First-principles data

* Ti6AgSn (P-6m2): r2SCAN 5p orbital population per Sn atom (occupied states) 3.3, centre of gravity of the occupied Sn 5p states with respect to the Fermi energy -3.13 eV
* Na<sub>2</sub>SnAs<sub>2</sub>Se<sub>6</sub> (P-3, #147): r2SCAN+rVV10 theoretical smallest direct band-gap energy E<sub>g</sub>,dir 1.20 eV, theoretical SOC-corrected band gap 0.63 eV
* Rb3CuCl5 (Ibam): HSE06 largest sphere-integrated Cu moment magnitude 0.69 Bohr magnetons
* CaIr<sub>2</sub>P (I4<sub>1</sub>/amd, #141): r2SCAN CIELAB lightness 78, a* -1, CIELAB b* (+ yellow, − blue) 3, C*<sub>ab</sub> 3
* GdFeO3-type BiRhO<sub>3</sub>: r2SCAN r2SCAN gap without SOC 0.64 eV; vs lab value: band gap 1.3 eV (powder, diffuse reflectance)
* Cs<sub>2</sub>NaVS<sub>4</sub> (P2<sub>1</sub>/m, #11): r2SCAN + SOC r²SCAN energy gap with spin-orbit interaction 1.90 eV
* Hf8Pd3Zn (P4/mmm): r2SCAN 5d orbital population per Hf atom (occupied states) 3.1, centre of gravity of the occupied Hf 5d states with respect to the Fermi energy -1.86 eV, 4d orbital population per Pd atom (occupied states) 9.2, centre of gravity of the occupied Pd 4d states with respect to the Fermi energy -3.93 eV, 3d orbital population per Zn atom (occupied states) 9.9, centre of gravity of the occupied Zn 3d states with respect to the Fermi energy -7.40 eV
* La3Pt4As4 (Immm): r2SCAN unscreened Drude plasma energy 2.76 eV, lowest principal unscreened plasma frequency 2.35 eV, lowest plasmon excitation energy 13.07 eV, solar absorptance of an opaque sample 53 %, visible transmittance T<sub>vis</sub> at a film thickness of 10 nm 35 %, width of the hyperbolic frequency range 0.00 eV
* RbNa<sub>2</sub>TaO<sub>4</sub> (I-42m, #121): r2SCAN rubidium electric field gradient (V<sub>zz</sub>) -0.46 ×10²¹ V/m², EFG asymmetry parameter η at the Rb site 0.00, size of the Rb NMR quadrupolar coupling C<sub>Q</sub> 1.48 MHz, highest Rb NQR frequency 0.742 MHz, sodium electric field gradient (V<sub>zz</sub>) 1.96 ×10²¹ V/m², EFG asymmetry parameter η at the Na site 0.00
* strontium titanium oxide (P4mm, #99): r2SCAN average Bader charge of Sr 1.63 e, average Bader charge of Ti 2.33 e, average Bader charge of O -1.32 e
* K<sub>2</sub>CmF<sub>6</sub> (Immm, #71): r2SCAN mean atomic volume 16.7 Å³ per atom
* ZrAu<sub>5</sub> (P-62m, #189): r2SCAN bulk modulus B 151 GPa
* Ti5Ru3 (P4/mmm): r2SCAN elastic shear modulus 96.7 GPa, Young modulus 248 GPa, lateral contraction ratio ν 0.28, mass density 7.53 g/cm³, hydrostatic bulk modulus 188 GPa, elastic anisotropy index Aᵁ 0.29
* TlAgBeBr4 (P2_1/m): r2SCAN+rVV10 energy above the ground-state hull 20 meV atom⁻¹, cohesive energy E<sub>c</sub> 3.07 eV/atom, mass density 5.63 g/cm³, spin-orbit-corrected formation energy per atom -0.854 eV/atom
* Hf<sub>2</sub>ZrN<sub>2</sub> (R-3m, #166): r2SCAN optical dielectric constant (real part, 633 nm) -4.4, imaginary part of the dielectric function at 633 nm 18
* Fe<sub>2</sub>CoRh<sub>9</sub> (P4/mmm, #123): r2SCAN mean atomic volume 13.4 Å³ per atom
* calcium manganese oxide (Cmcm, #63): r2SCAN+U 3d orbital population per Mn atom (occupied states) 4.8, DOS-weighted average of E − E<sub>VBM</sub> over occupied Mn 3d states -4.18 eV, 2p orbital population per O atom (occupied states) 5.1, DOS-weighted average of E − E<sub>VBM</sub> over occupied O 2p states -2.75 eV
* C<sub>4</sub>H<sub>6</sub>N<sub>6</sub>O (Cc, #9): r2SCAN+rVV10 a-axis hole effective mass 2.1 mₑ, m*<sub>h</sub>,b 2.4 mₑ
* V<sub>5</sub>Fe<sub>6</sub>Ni (Immm, #71): r2SCAN saturation magnetisation μ_0M_s 0.53 T, spin polarisation P(E<sub>F</sub>) -20 %
* HfFeGa<sub>5</sub> (P4/mmm, #123): r2SCAN bulk modulus B 108 GPa
* NiAs-type MgTe (P63/mmc): r2SCAN+rVV10 5s orbital population per Te atom (occupied states) 1.9, DOS-weighted average of E − E<sub>VBM</sub> over occupied Te 5s states -10.64 eV, 5p orbital population per Te atom (occupied states) 5.3, DOS-weighted average of E − E<sub>VBM</sub> over occupied Te 5p states -2.19 eV
* TaNiPdPt (I-4m2, #119): r2SCAN C11 341 GPa, C12 220 GPa, C13 199 GPa, C33 382 GPa, C44 132 GPa, C66 165 GPa
* LaNiNb<sub>2</sub>N<sub>4</sub> (Cmcm, #63): r2SCAN 5d-projected local density of states at the Fermi level per eV per lanthanum atom 0.025, 4f-projected local density of states at the Fermi level per eV per lanthanum atom 0.014, 3d-projected local density of states at the Fermi level per eV per nickel atom 0.18, 4d-projected local density of states at the Fermi level per eV per niobium atom 0.23, 2p-projected local density of states at the Fermi level per eV per nitrogen atom 0.051
* YbPdP (I4<sub>1</sub>md, #109): r2SCAN formation energy per atom -1.22 eV/atom